Simulation summary

formula, space group, case, theory, remark, result, lab value
LaTaAs, P4/nmm, -, PET-MAD-S 1.6 (machine-learned potential), -, elastic constant C11 113.9 GPa; elastic constant C12 113.9 GPa; elastic constant C13 33.94 GPa; elastic constant C33 92.17 GPa; elastic constant C44 36.89 GPa, -
SnPbGe3Si3, Pm, "+2% biaxial strain in the (001) plane, other dimensions held", PBEsol, without LO-TO splitting, highest zone-center phonon frequency 366 cm⁻¹, -
CoPt₂Al₄, R3̄m, -, HSE06, without LO-TO splitting, highest zone-center phonon frequency 348 cm⁻¹, -
Mg₂Si, Fm3̄m, (111)-plane biaxial strain: -2%, SevenNet-0+D3(BJ) (machine-learned potential), -, volume 20.2 Å³ per atom, unstrained Mg2Si (Fm-3m): volume 21.22 Å³/atom (diffraction)
WZr₃Se₄Te₄, P3m1, in the WMo₃Se₄Te₄ lattice, r2SCAN+rVV10, -, mean distance to the nearest neighbour 2.737 Å; mean distance from the Zr site to its 6 nearest neighbours 2.802 Å, -
TiNb₂CoIr₂Al₆, Cmmm, -, PBEsol, -, formation energy -0.59 eV per atom, -
CdBi₂HfO₆, R3, in the MgBi₂HfO₆ lattice, PBEsol, without LO-TO splitting, highest zone-center phonon frequency 695 cm⁻¹, -
TlPbTeCl, R3m, -, PBEsol, doubtful, mean electronic relative permittivity 9.871; long-wavelength refractive index (mean over directions) 3.142, -